Simulation summary

Q: What does SevenNet-0+D3(BJ) (machine-learned potential) give for KRb3Sr4Bi4 (space group #107) (+1.2% biaxial strain in the (001) plane) (remark: doubtful: it relaxed to a cell whose proportions differ from the given one's by over 8%; without LO-TO splitting)?
A: The top zone-centre optical mode is 110 cm⁻¹.

Q: What does DFT (PBEsol) give for InGa4P2Sb3 (space group R3m) (at 1 GPa) (remark: without LO-TO splitting)?
A: The top zone-centre optical mode is 353 cm⁻¹.

Experimentally, GaAs (F-43m) has a highest zone-centre phonon of 267.5 cm⁻¹ (zone-centre TO phonon).
Q: What does SevenNet-l3i5 (machine-learned potential) give for SC16 GaAs (space group #205) (remark: without LO-TO splitting)?
A: The top zone-centre optical mode is 213 cm⁻¹.

Q: What does HSE06 hybrid DFT give for Sr2Au3Ge (space group #166) (remark: without LO-TO splitting)?
A: The top zone-centre optical mode is 144 cm⁻¹.